RPA@r²SCAN run on tetragonal HgO (remark: doubtful: it includes the strain energy of another functional's geometry) finished: formation energy from the elements = -0.27 eV/atom; vs expt.: HgO (Pnma): formation enthalpy = -91 kJ/mol, or -0.47 eV/atom (298 K, Kubaschewski thermochemical tables)
LDA run on PdBr₂ (Pa-3, cubic) finished: mean atomic volume = 21.1 Å³/atom; vs expt.: PdBr2 (C2/c): volume = 27.39 Å³/atom (diffraction)
HSE06 run on Pd₆CoAl₂ (Fmmm, orthorhombic) (remark: not the ground state) finished: net spin moment = 0.31 μB/atom
vdW-DF-C09 run on TaNb₂WTe₈ (P-6m2, hexagonal) finished: density of electronic states g(E) within roughly 0.4 eV on either side of the Fermi level = 0.627 states/eV per atom